First-principles data

Q: What does LDA give for Na2LiInBr2Cl4 [P1] (+1.6% uniaxial strain along [100], other dimensions held)?
A: The theoretical minimum direct energy gap is 3.208 eV.

Task: estimate the HSE06 result for full-Heusler TiNi$_{2}$In (remark: without LO-TO splitting).
Answer: highest phonon wavenumber at q = 0 (without LO–TO splitting) 223 cm⁻¹

Task: estimate the MACE-MPA-0 (machine-learned potential) result for RbNaMg$_{2}$As$_{2}$ [P4mm, No. 99] (remark: without LO-TO splitting).
Answer: highest phonon wavenumber at q = 0 (without LO–TO splitting) 268 cm⁻¹

Q: What does rVV10 give for Sc$_{3}$BiSeTe$_{5}$ [Cm, No. 8] (-1% equibiaxial strain in (100))?
A: The total energy per atom referenced to zero strain is 1.563 meV per atom and the mean biaxial stress (tension positive) is -0.816 GPa.

Q: What does HSE06 give for Pt$_{2}$Mg$_{3}$In [Pn-3m, No. 224] (remark: doubtful)?
A: The density of states within about 0.4 eV of the Fermi energy is 0.355 states/eV per atom and the E$_{mix}$ (ref. PtIn$_{2}$ and PtMg$_{2}$, both Fm-3m) is -19.51 meV per atom.

Task: estimate the BEEF-vdW result for BaCaBiF [P4/nmm, No. 129].
Answer: volume 32.1 Å^3/atom

Task: estimate the HISS result for Cd4S3Se [I4/mmm] (+2% uniaxial strain along [100]).
Answer: volume 20.9 Å^3/atom

Q: What does LAK give for Hf$_{2}$CAs [P6$_{3}$/mmc, No. 194]?
A: The volume is 16.1 Å^3/atom.

Task: estimate the r2SCAN result for Sc$_{3}$As$_{2}$S [Immm, No. 71] (under 5 GPa).
Answer: density of states within about 0.2 eV of the Fermi energy 0.275 states/eV per atom

Q: What does PBEsol give for AgIn$_{2}$AsTe$_{2}$ [I-4m2, No. 119]?
A: The theoretical band gap E$_{g}$ is 0.00 eV.

Q: What does PBEsol give for NaK$_{2}$TlBr$_{4}$ [Cmmm, No. 65]?
A: The theoretical band gap E$_{g}$ is 3.47 eV.

Task: estimate the r2SCAN+D3(BJ) result for As$_{2}$SeSCl$_{2}$ [Pm, No. 6].
Answer: volume 24.0 Å^3/atom

Task: estimate the PBEsol result for Hg$_{2}$SeTe [P3m1, No. 156].
Answer: lowest zone-center optical phonon frequency (negative if imaginary) 15.27 cm⁻¹

Q: What does PBE0 give for Zn$_{2}$SeTe [P3m1, No. 156]?
A: The theoretical band gap E$_{g}$ is 2.12 eV.
As measured, ZnSe0.5Te0.5 (alloy, F-43m) has a band gap of 2.3 eV.

Task: estimate the PBEsol result for Cs$_{5}$F$_{4}$Cl [C2/m, No. 12].
Answer: modulus of rigidity (Hill average) 8.54 GPa, aggregate Young's modulus Y (VRH) 22.25 GPa, Poisson's ratio ν$_{H}$ in the Hill approximation 0.302, speed of sound (longitudinal, polycrystalline) 2.611 km/s and S-wave velocity of the polycrystalline material 1.389 km/s

Q: What does PBEsol give for Ir5InAl4 [P4/mmm]?
A: The volume is 14.0 Å^3/atom.

Q: What does PBEsol+DMFT give for VWRhPt [Pmmm]?
A: The long-time d-shell moment in the paramagnet (maximum over sites) is 0.187 μB, the largest instantaneous d-shell moment m$_{inst}$ is 1.847 μB and the quasiparticle mass enhancement factor m*/m$_{b}$ is 1.149.

Task: estimate the HSE06 result for MgZn2O3 [I-4m2] (-0.75% biaxial strain in the (110) plane).
Answer: theoretical minimum direct energy gap 3.167 eV
When MgZn2O3 (alloy, P63mc) is measured, the band gap is 3.99 eV (film, optical transmission).

Q: What does r2SCAN+rVV10 give for In$_{3}$AlAs$_{2}$SbP [Cm, No. 8]?
A: The volume is 27.5 Å^3/atom.

Q: What does PBEsol give for monoclinic Na₂CdGeSeS₃ [Cm]?
A: The speed of sound (longitudinal, polycrystalline) is 3.507 km/s, the S-wave velocity of the polycrystalline material is 1.792 km/s and the Debye characteristic temperature from elastic data is 214.9 K.

Q: What does PET-OMat-S (machine-learned potential) give for MgZn$_{3}$O$_{4}$ [Amm2, No. 38]?
A: The volume is 12.9 Å^3/atom.

Q: What does HSE06 give for Pb$_{2}$ZnSeS$_{2}$ [C2/c, No. 15] (using the Pb$_{2}$SnSeS$_{2}$ cell parameters)?
A: The theoretical minimum direct energy gap is 1.217 eV.

Q: What does LAK give for Pb$_{2}$CuAuO$_{4}$ [P4/mmm, No. 123] (using the Ba$_{2}$CuAuO$_{4}$ cell parameters)?
A: The density of states within about 0.2 eV of the Fermi energy is 0.506 states/eV per atom.

Q: What does PET-OMAD-S (machine-learned potential) give for Si$_{3}$GeSn$_{2}$ [I-4m2, No. 119] (+2% equibiaxial strain in (001))?
A: The total energy per atom referenced to zero strain is 5.464 meV per atom and the mean biaxial stress (tension positive) is 1.713 GPa.